At the r2SCAN+rVV10 level, Ir2AsO5 (C2/m) shows a formation energy of -0.9 eV per atom. At the r2SCAN+U level, the (120) surface plane of Fe₂NiO₄ (Imma, No. 74) shows a surface energy γ of 1.3 J/m². According to r2SCAN, KFeCrV₂O₉H (P2₁/m, No. 11) has a shear modulus of 35 GPa and a Young's modulus E of 89 GPa. At the r2SCAN+rVV10 level, the (11-20) surface plane of BiAgMgAcAs (P3m1, No. 156) shows a surface energy γ of 0.8 J/m². According to r2SCAN, tetragonal Mo2B (I4/mcm) has an average volume per atom of 12 Å³/atom. When it is measured, the volume is 12.15 Å³/atom (diffraction). According to r2SCAN+rVV10, AgCaSb (Pnma, No. 62) has a ρ of 6.08 g cm⁻³, an E_compound − E_competing phases of 8 meV atom⁻¹ and an E_coh of 3.52 eV per atom. According to r2SCAN+rVV10, SnTi₂O₅ (P2₁/c, No. 14) has a theoretical E_g^dir of 1.83 eV. According to r2SCAN+DMFT at 600 K with a fixed double counting, paramagnetic, Pd₁₃Ni₃ (Amm2, No. 38) has a theoretical paramagnetic-phase band gap from dynamical mean-field theory of 0.0 eV, a largest equal-time local moment along one axis in DMFT of 1.07 μ_B and a largest PM-state long-lived site magnetic moment along one axis calculated with DMFT of 0.75 μ_B. At the r2SCAN level, NiTi₅N (C2/m, No. 12) (remark: the magnetic order is undecided) shows a largest site-resolved magnetic moment of 0.14 μ_B, a net magnetization of 0.10 T, an absolute spin polarisation at the Fermi level of 11 % and an energy of the lowest non-ferromagnetic order relative to the ferromagnetic state of 3 meV per magnetic atom. At the r2SCAN level, Nb13V2O15 (P4/mmm) shows a formation energy of -2.2 eV per atom. According to r2SCAN, In₅Ru₂Mg₃ (P1, No. 1) has a theoretical band gap of 0.0 eV. According to r2SCAN, SnCoMn₂Ti₂ (P-3m1, No. 164) has a B_0 of 107 GPa. According to r2SCAN, Au₆Pd₃Ni (C2/m, No. 12) has a ρ of 16.08 g cm⁻³, an E_coh of 3.80 eV per atom and a total DOS at the Fermi energy of 0.346 per eV per atom. According to r2SCAN, P2SeS4 (I-4) has a B_0 of 14 GPa. According to r2SCAN, ZrPdB (P-3m1) has a ρ of 8.20 g cm⁻³, an E_compound − E_competing phases of 225 meV atom⁻¹, an E_coh of 6.03 eV per atom and a total DOS at the Fermi energy of 0.34 per eV per atom. At the r2SCAN level, WNF (P3, No. 143) shows an E_compound − E_competing phases of 28 meV atom⁻¹. According to r2SCAN, Ga₂ZnO₂ (P-1, No. 2) has a formation energy of -1.4 eV per atom. At the a study of an altermagnet's splitting in HSE06 (with r2SCAN's k-mesh correction) level, Rh2O3(II)-type Fe₂O₃ (remark: from a coarse k-mesh) shows a HSE06 mean altermagnetic band splitting of 0.046 eV. According to HSE06, ZnTe (P4₂/mnm, No. 136) has a theoretical band gap of 2.4 eV. Experimentally, ZnTe (phase not stated) has a band gap of 2.26 eV (300 K, direct; zincblende and wurtzite not distinguished). According to r2SCAN+rVV10, AlGaMnS₄ (P3m1, No. 156) has a B_0 of 43 GPa. At the r2SCAN level, SrHfN2 (P4/nmm) shows a magnetic moment per atom of 0.0 Bohr magnetons per atom. At the r2SCAN level, Sc₂PdBaO₆ (P-31m, No. 162) shows a formation energy of -2.7 eV per atom. At the r2SCAN level, Sc2Ta3Ir5 (P2/m) shows a magnetic moment per atom of 0.0 Bohr magnetons per atom. According to PBE0, NiTeO₄ (Pnc2, No. 30) has a formation energy of -1.1 eV per atom.